According to HSE06, MgZn<sub>2</sub>SSe<sub>2</sub> (I-4m2) has a computed minimum direct band gap of 3.064 eV.
According to HSE06, CuAu-ordered Ga<sub>0.5</sub>Al<sub>0.5</sub>As has a computed minimum direct band gap of 1.938 eV.
At the PBEsol level, Li2SrTiO4 (I-42m) shows a computed minimum direct band gap of 4.682 eV.
At the PBEsol+U level, CdZn<sub>4</sub>Se<sub>2</sub>Te<sub>3</sub> (R3m) (fixed CdZn<sub>4</sub>S<sub>2</sub>Te<sub>3</sub> cell) shows a computed minimum direct band gap of 0.907 eV.
According to BEEF-vdW, PbCd<sub>2</sub>ZnSe<sub>4</sub> (Pm) has a computed minimum direct band gap of 1.223 eV.
According to HSEsol, Pb<sub>4</sub>SnTe<sub>5</sub> (R-3m) ((0001)-plane biaxial strain: -3%) has a computed minimum direct band gap of 0.708 eV. When Pb0.8Sn0.2Te (alloy, Fm-3m) is measured, the band gap is 0.21 eV (300 K, p-type, electrolyte contact, near-surface region, capacitance-voltage extrapolation).
According to PBEsol, NaGaSi (P6<sub>3</sub>/mmc) has a computed minimum direct band gap of 0.590 eV.
At the HSE06 level, YAlO3 (Pnma) shows a computed minimum direct band gap of 7.385 eV.
According to RS-DDH, KSrSCl (R3m) has a computed minimum direct band gap of 5.314 eV.
At the HSE06 level, Rb<sub>2</sub>PdSe<sub>2</sub> (Immm) shows a computed minimum direct band gap of 2.454 eV.
At the HISS level, LiAlSnS<sub>4</sub> (I-4) shows a computed minimum direct band gap of 4.395 eV.
At the HSE03 level, B1 ZnO (+5.4% [110]/[001] shear strain) shows a computed minimum direct band gap of 3.395 eV. In the lab, unstrained ZnO (adamantine, P63mc) shows a band gap of 3.3 eV (300 K).
According to PBEsol, Ca<sub>3</sub>In<sub>2</sub>O<sub>6</sub> (I4/mmm) has a computed minimum direct band gap of 1.936 eV.
According to HSE06@PBE, rutile SnO<sub>2</sub> (P4<sub>2</sub>/mnm) (P = 5 GPa) has a computed minimum direct band gap of 3.013 eV. In the lab, SnO2 (P42/mnm) at ambient pressure shows a band gap of 3.6 eV (bulk).
According to HLE17, RbCaAt<sub>3</sub> (P6<sub>3</sub>/mmc) has a computed minimum direct band gap of 3.405 eV.
According to ωB97X, LiScSn<sub>2</sub>O<sub>6</sub> (R3) (uniaxial strain ε = +2.4% along [0001]) has a computed minimum direct band gap of 9.126 eV, a strain-induced change in total energy of 4.075 meV atom⁻¹ and a σ<sub>uniaxial</sub> (tensile > 0) of 4.979 GPa.
At the r2SCAN0 level, Mg<sub>4</sub>SSe<sub>2</sub>Te (P-4m2) (uniaxial strain ε = +0.8% along [110]) shows a computed minimum direct band gap of 3.980 eV.
At the PBEsol+D3(BJ) level, AgAlO<sub>2</sub> (Pna2<sub>1</sub>) ((001)-plane biaxial strain: -2.4%) shows a computed minimum direct band gap of 0.922 eV.
At the HSE06 level, Be<sub>4</sub>SO<sub>3</sub> (Amm2) ((001)-plane biaxial strain: -2%) shows a computed minimum direct band gap of 4.043 eV.
At the PBE0 level, half-Heusler TiIrAs (F-43m) ((001)-plane biaxial strain: -0.5%) shows a computed minimum direct band gap of 2.260 eV.
At the HSE06 level, Sn<sub>3</sub>S<sub>2</sub>BrCl (Cm) (fixed Pb<sub>3</sub>S<sub>2</sub>BrCl cell) shows a computed minimum direct band gap of 1.540 eV.
At the HSE06 level, Zn<sub>4</sub>SSe<sub>2</sub>Te (R3m) shows a computed minimum direct band gap of 1.342 eV and a hole effective mass (harmonic mean over directions) of 0.311 m0.
At the r2SCAN+SOC level, Sc<sub>2</sub>InN<sub>3</sub> (Cmcm) shows a computed minimum direct band gap of 1.308 eV.
At the WC level, Sc<sub>2</sub>S<sub>3</sub> (C2/m) shows a computed minimum direct band gap of 1.463 eV. Experimentally, Sc2S3 (Fddd) has a band gap of 2.53 eV (powder, diffuse reflection spectroscopy).
According to HSE06, ZnTe (P6<sub>4</sub>22) (+2.25% [0001]/[1-100] shear strain) has a computed minimum direct band gap of 1.274 eV, a strain-induced change in total energy of 1.245 meV atom⁻¹ and a σ<sub>shear</sub> of 0.678 GPa. As measured, unstrained ZnTe (F-43m) has a band gap of 2.26 eV (298 K).
According to DD-r2SCANH, SrCd<sub>2</sub>PbTeSe<sub>3</sub> (Pm) has a computed minimum direct band gap of 2.541 eV.
At the DD-RSH-CAM level, CaTa2O6 (Imm2) shows a computed minimum direct band gap of 5.213 eV.
According to HSE06, Cs2MgSnCl6 (Fm-3m) has a computed minimum direct band gap of 4.271 eV.
At the HSE06 level, Ga<sub>6</sub>AlP<sub>5</sub>As<sub>2</sub> (R3m) (fixed In<sub>6</sub>AlP<sub>5</sub>As<sub>2</sub> cell) shows a computed minimum direct band gap of 0.630 eV.
At the evGW0@r2SCAN level, Y<sub>2</sub>Sc<sub>2</sub>AlN<sub>5</sub> (R-3m) shows a computed minimum direct band gap of 2.097 eV.
At the r2SCANh level, RbNbO<sub>3</sub> (R3m) (fixed KNbO<sub>3</sub> cell) shows a computed minimum direct band gap of 4.019 eV.
According to LDA, RbIn<sub>4</sub>I<sub>5</sub> (I4/m) ((001)-plane biaxial strain: +0.75%) has a computed minimum direct band gap of 1.278 eV.